DFT results

According to r²SCAN, B2 ZrRu has a V/N of 17.3 A^3/atom. Measurements on ZrRu (Pm-3m) find a volume of 17.16 Å³/atom (diffraction).

According to GGA-PBE, Hf2TiN3 (P-3m1) has a V/N of 11.0 A^3/atom.

According to PET-OMAD-S (machine-learned potential), Hf2ZrCN2 (C2/m) (Immm order) has a V/N of 11.8 A^3/atom.

According to r²SCAN, Pb6Cd2S3Se5 (Pm) has a V/N of 26.7 A^3/atom.

According to MACE-MPA-0 (machine-learned potential), double perovskite La2CrFeO6 (R-3) (-3% [0001] uniaxial strain) (remark: not the ground state) has a V/N of 12.2 A^3/atom.

According to PET-MAD-S 1.6 (machine-learned potential), NbZrN2 (niobium zirconium nitride) (P-6m2) has a V/N of 11.3 A^3/atom.

According to GFN1-xTB (tight binding), In4As3P (P-43m) has a V/N of 27.7 A^3/atom.

At the rVV10 level, WReS4 (tungsten rhenium sulfide) (P-6m2) (at p = 1 GPa) shows a V/N of 18.2 A^3/atom.

At the GGA-PBE level, the Mn-Al compound Mn3Al (Fm-3m) (remark: not the ground state) shows a V/N of 11.7 A^3/atom.

According to rVV10, BP (P-6m2) has a V/N of 16.7 A^3/atom. When BP (F-43m) is measured, the volume is 11.77 Å³/atom (diffraction).

According to GFN1-xTB (tight binding), SiGe (P-3m1) (+0.8% biaxial strain in the (11-20) plane) has a V/N of 23.3 A^3/atom.

According to PET-OMat-S (machine-learned potential), the Pd-Ag-Cu-Sn compound PdAg3Cu2Sn2 (Pm) has a V/N of 17.3 A^3/atom.